First-principles data

* Pb3Zr2SnO9 (space group P4/mmm), at 4 GPa: DFT (PBE) volume 14.1 Å³ per atom
* BaHfO₇Ti₂ (space group Imma), external pressure of 8 GPa: r2SCAN+rVV10 volume 11.7 Å³ per atom
* AlAs₃Ga₂ (space group Imm2), ε_biax = -1.5% in the (001) plane: DFT (PBE) volume 23.5 Å³ per atom
* B₃N₄Sc (space group P4̄3m): DFT (PBE) volume 7.9 Å³ per atom
* NiSe (space group P4/nmm): DFT-LDA volume 15.7 Å³ per atom; vs measured: NiSe (P63/mmc): volume = 15.55 Å³/atom (diffraction)
* IPdSb (space group Pca2₁), ε_biax = -4.5% in the (001) plane: PBE+D3(BJ) volume 24.6 Å³ per atom
* MnCoP (space group Pnma), -2.25% biaxial strain in the (001) plane: DFT (PBE) volume 10.9 Å³ per atom; vs measured: unstrained MnCoP (Pnma): volume = 11.68 Å³/atom (diffraction)
* AgCrO2 (space group C2/m), +1.5% biaxial strain in the (010) plane: SevenNet-l3i5 (machine-learned potential) volume 12.8 Å³ per atom; vs measured: unstrained AgCrO2 (R-3m): volume = 11.90 Å³/atom (diffraction)
* LaO₈Si₂Ta (space group I4̄m2): DFT (PBEsol) volume 11.8 Å³ per atom
* CaHfO₂Se (space group Amm2), external pressure of 10 GPa: PET-OMat-S+D3(BJ) (machine-learned potential) volume 16.4 Å³ per atom
* ordered InGa₀.₅Al₀.₅O₃ (space group R3), +0.75% [0001] uniaxial strain: DFT (PBE) volume 11.3 Å³ per atom
* MoNb₃O₆ (space group R3), ε_biax = -0.5% in the (0001) plane: r2SCAN meta-GGA volume 11.2 Å³ per atom
* layered LiCrO2 (space group R-3m): MACE-MPA-0 (machine-learned potential) (remark: not the ground state) volume 9.3 Å³ per atom; vs measured: volume = 8.76 Å³/atom (diffraction)
* Mg2AsI (space group R3m), +3% biaxial strain in the (0001) plane: DFT-LDA volume 31.7 Å³ per atom
* ordered NbW₀.₅Mo₀.₅Se₄ (space group Pmm2), -0.75% [001] uniaxial strain: r2SCAN+D3(BJ) volume 21.1 Å³ per atom
* In2PAs (space group P3m1): DFT (PBE) volume 28.0 Å³ per atom